Simulation summary

[r²SCAN] Mg2ZnO3 in P-3m1, +0.8% uniaxial strain along [0001]: ⟨ε_⊥⟩ = -0.153 %
[MACE-MPA-0+D3(BJ) (machine-learned potential)] Hf2SrBaO6 in Fm-3m: Hill shear modulus = 102.2 GPa, E_VRH = 254.9 GPa, C11 = 332.9 GPa, C12 = 85.19 GPa, C44 = 89.93 GPa, Poisson's ratio (Hill) = 0.247
[GGA-PBEsol] BaPbHf2O6 in P4/mmm, at 5 GPa: volume change = -2.692 %
[HSE06@PBE] cotunnite-type BaBr2, at p = 8 GPa: calculated E_g (direct) = 4.967 eV
[MACE-MPA-0 (machine-learned potential)] Al4GaP5 in Imm2, at p = 0.5 GPa: atomic volume = 20.6 Å3/atom
[PBE+D3(BJ)] ZrHf2S6 in C2/m, -4.5% biaxial strain parallel to (001), zero out-of-plane strain (remark: without LO-TO splitting): highest-frequency Γ mode without LO–TO splitting = 355 1/cm
[GGA-PBEsol] white tin (Sn), +0.5% isotropic strain within the (110) plane: cell length a = 5.829 Å, cell parameter along the c axis = 3.183 Å, D_calc = 7.292 g/cm³, average nearest-neighbor distance = 3.021 Å, shortest Sn nearest-neighbour distance = 3.021 Å, maximum first-shell Sn–neighbour separation r_max = 3.183 Å; vs measured: unstrained Sn (beta, tetragonal, I41/amd): a = 5.831, c = 3.182 Å; unstrained Sn (β (white), I41/amd): density = 7.31 g/cm³ (293 K)
[PET-OMAD-S (machine-learned potential)] NiSi2 in Fm-3m, +1% [111] uniaxial strain: atomic volume = 13.1 Å3/atom; vs measured: unstrained NiSi2 (Fm-3m): volume = 13.17 Å³/atom (diffraction)
[DFT-LDA] Ga3InO6 in R3, +3% isotropic strain within the (0001) plane: CBM effective mass = 0.19 m0
[HSE] MoSSe in P-6m2: calculated band gap = 1.13 eV; vs measured: MoSSe (Janus 1H monolayer, P3m1): optical gap = 1.75 eV (monolayer, 77 K, photoluminescence)
[PBE+D3(BJ)] TaSn2S4Se2 in P3m1: electronic DOS in a window of about ±0.2 eV centered on the Fermi energy = 0.260 states/eV per atom
[GFN1-xTB (tight binding)] HfTi3S8 in P-4m2: lowest optical phonon frequency at Γ (imaginary shown as negative) = 41.57 1/cm
[GGA-PBE] VWO4 in P2/m, -0.75% [001] uniaxial strain: cell length a = 4.778 Å, b lattice parameter = 2.859 Å, cell parameter along the c axis = 4.734 Å, D_calc = 7.676 g/cm³, average nearest-neighbor distance = 1.965 Å, shortest V nearest-neighbour distance = 1.980 Å
[DFT-LDA] TiS2 in P-3m1, +2.4% biaxial strain parallel to (0001), zero out-of-plane strain: mean carrier speed at the Fermi energy = 3.238 10⁵ m/s, strain-induced change in total energy = 11.94 meV per atom, mean in-plane stress σ_∥ (positive = tensile) = 4.392 GPa
[GGA-PBE] InSb in Pmmn, -2% [010] uniaxial strain: maximum first-shell Sb–neighbour separation r_max = 3.317 Å, ⟨ε_⊥⟩ = 0.674 %
[r²SCAN] WSeTe, sheet, -0.5% uniaxial strain along a shortest lattice vector: calculated E_g (direct) = 1.404 eV
[rev-vdW-DF2] Sn2SeTe, sheet: EA = 3.83 eV
[r²SCAN] BeTeO4 in I-4: CBM effective mass = 0.66 m0
[GGA-PBE] cristobalite-type GeO2 in P41212: atomic volume = 15.1 Å3/atom; vs measured: GeO2 (P42/mnm): volume = 9.26 Å³/atom (diffraction)
[GGA-PBEsol] Sn2Cu3Ni3 in P-6m2, under +1.5% shear between [11-20] and [1-100]: average nearest-neighbor distance = 2.558 Å, shortest Sn nearest-neighbour distance = 2.638 Å, maximum first-shell Sn–neighbour separation r_max = 2.692 Å
[PBE+U] Co2Ti2O7 in Fdd2: largest local magnetic moment (spin contribution) = 3.050 μ_B
[GGA-PBEsol] CuS in P42/mmc: electronic DOS in a window of about ±0.2 eV centered on the Fermi energy = 0.381 states/eV per atom, mean carrier speed at the Fermi energy = 6.397 10⁵ m/s
[GW (G0W0 from LDA)] NaKSe in F-43m: calculated E_g (direct) = 3.383 eV
[r²SCAN] V3HfO8 in Pm: atomic volume = 16.5 Å3/atom